Li2AgF6 [P-421m] | SevenNet-0 (machine-learned potential) (remark: without LO-TO splitting) | maximum zone-center phonon frequency (no LO-TO splitting) 474 cm⁻¹
gallium arsenide [P6₃/mmc] | LDA (remark: without LO-TO splitting) | maximum zone-center phonon frequency (no LO-TO splitting) 333 cm⁻¹ [expt.: GaAs (F-43m): highest zone-centre phonon = 267.5 cm⁻¹ (zone-centre TO phonon)]
gallium nitride, +3% biaxial strain in the (11-20) plane, other dimensions held | Stillinger-Weber (force field) (remark: without LO-TO splitting) | maximum zone-center phonon frequency (no LO-TO splitting) 823 cm⁻¹ [expt.: unstrained GaN (P63mc): highest zone-centre phonon = 692 cm⁻¹ (300 K, inelastic x-ray scattering)]
VCoSi [F4̄3m], +1% biaxial strain in the (001) plane | PBEsol (remark: without LO-TO splitting) | maximum zone-center phonon frequency (no LO-TO splitting) 373 cm⁻¹
Na₂HgSiO₄ [C222₁] | MACE-MPA-0 (machine-learned potential) (remark: without LO-TO splitting) | maximum zone-center phonon frequency (no LO-TO splitting) 826 cm⁻¹
rock-salt TiN [Fm-3m], -1.5% uniaxial strain along [001] | GFN1-xTB (tight binding) (remark: without LO-TO splitting) | maximum zone-center phonon frequency (no LO-TO splitting) 322 cm⁻¹
Ba₂SbTaO₆ [P4/mmm] | MACE-MPA-0 (machine-learned potential) (remark: without LO-TO splitting) | maximum zone-center phonon frequency (no LO-TO splitting) 654 cm⁻¹
Cd2HfTiO6 [R3] | MACE-MPA-0 (machine-learned potential) (remark: without LO-TO splitting) | maximum zone-center phonon frequency (no LO-TO splitting) 680 cm⁻¹
Sc₄AlGaN₆ [C2/m] | PBEsol (remark: without LO-TO splitting) | maximum zone-center phonon frequency (no LO-TO splitting) 660 cm⁻¹
Ti₂Ag [I4/mmm] | PET-MAD-S 1.6 (machine-learned potential) (remark: without LO-TO splitting) | maximum zone-center phonon frequency (no LO-TO splitting) 274 cm⁻¹
AlSc₂Ga₃N₆ [P3m1] | PET-MAD-S 1.6 (machine-learned potential) (remark: without LO-TO splitting) | maximum zone-center phonon frequency (no LO-TO splitting) 742 cm⁻¹
cubic zirconium nitride | PBEsol (remark: without LO-TO splitting) | maximum zone-center phonon frequency (no LO-TO splitting) 500 cm⁻¹
PbZnS₂ [R3̄m] | PET-OMat-S (machine-learned potential) (remark: without LO-TO splitting) | maximum zone-center phonon frequency (no LO-TO splitting) 255 cm⁻¹
MnFe [P6̄m2] | MEAM (force field) (remark: without LO-TO splitting) | maximum zone-center phonon frequency (no LO-TO splitting) 251 cm⁻¹
Pb₂TiSnO₆ [R3m] | MACE-MPA-0 (machine-learned potential) (remark: without LO-TO splitting) | maximum zone-center phonon frequency (no LO-TO splitting) 720 cm⁻¹
Ti₂CSi [R3̄m] | PBEsol (remark: without LO-TO splitting) | maximum zone-center phonon frequency (no LO-TO splitting) 652 cm⁻¹
Sb₂AlP₃ [P3̄m1] | PET-OMat-S (machine-learned potential) (remark: without LO-TO splitting) | maximum zone-center phonon frequency (no LO-TO splitting) 270 cm⁻¹
α-quartz silica [P3₂21] | CHGNet 0.3.0+D3(BJ) (machine-learned potential) (remark: without LO-TO splitting) | maximum zone-center phonon frequency (no LO-TO splitting) 1095 cm⁻¹ [expt.: highest zone-centre phonon = 1157 cm⁻¹ (1.5 K, infrared reflectivity fit)]
ScIn2GaN4 [P3m1], at 2.5 GPa | PBE (remark: without LO-TO splitting) | maximum zone-center phonon frequency (no LO-TO splitting) 660 cm⁻¹
platinum monogermanide [F4̄3m], on the lattice of SnGe | PBE (remark: without LO-TO splitting) | maximum zone-center phonon frequency (no LO-TO splitting) 112 cm⁻¹
Mn₃RhN [Pm3̄m], at 3 GPa | PET-OMat-S (machine-learned potential) (remark: without LO-TO splitting) | maximum zone-center phonon frequency (no LO-TO splitting) 553 cm⁻¹
Ru₂BSb [P2₁] | SevenNet-l3i5 (machine-learned potential) (remark: without LO-TO splitting) | maximum zone-center phonon frequency (no LO-TO splitting) 557 cm⁻¹
C15 CaAl2 [Fd-3m], at 2 GPa | PBE+D4 (remark: without LO-TO splitting) | maximum zone-center phonon frequency (no LO-TO splitting) 377 cm⁻¹
rock-salt TiC [Fm-3m], at 8 GPa | MEAM (force field) (remark: without LO-TO splitting) | maximum zone-center phonon frequency (no LO-TO splitting) 688 cm⁻¹